Simulation summary

AlCuPt2 (Fm-3m, no. 225) by LDA -> cell volume per atom 13.3 Å3/atom
ScYO4 (Cm, no. 8), at p = 9 GPa by mBEEF -> cell volume per atom 11.4 Å3/atom
Zn2HfTiN4 (P2/m) by r2SCAN -> cell volume per atom 10.5 Å3/atom
RhMoTiTa (P4mm, no. 99) by vdW-DF3-opt2 -> cell volume per atom 15.6 Å3/atom
TiSi2-type titanium digermanide, (001) in-plane biaxial strain of +1% by MS-PBEl -> cell volume per atom 16.1 Å3/atom; vs experiment: unstrained TiGe2 (Fddd): volume = 15.97 Å³/atom (diffraction)
GaAl2P2N (Imm2) by mBEEF -> cell volume per atom 16.7 Å3/atom
CoFe2Ge (P4/mmm, no. 123), (100) in-plane biaxial strain of +0.5% by PBEsol -> cell volume per atom 11.3 Å3/atom
Al3PdIr2 (P4/mmm, no. 123) by r2SCAN -> cell volume per atom 13.7 Å3/atom
Ga2Ag3Sr (P6/mmm, no. 191) by SCAN -> cell volume per atom 20.5 Å3/atom
Mo3Nb (P4/mmm, no. 123) by r2SCAN -> cell volume per atom 16.2 Å3/atom
Ga2BaTe4 (P4/nbm, no. 125) by HISS -> cell volume per atom 35.3 Å3/atom
Ta3W5 (Pmm2) by r²SCAN+SOC -> cell volume per atom 16.9 Å3/atom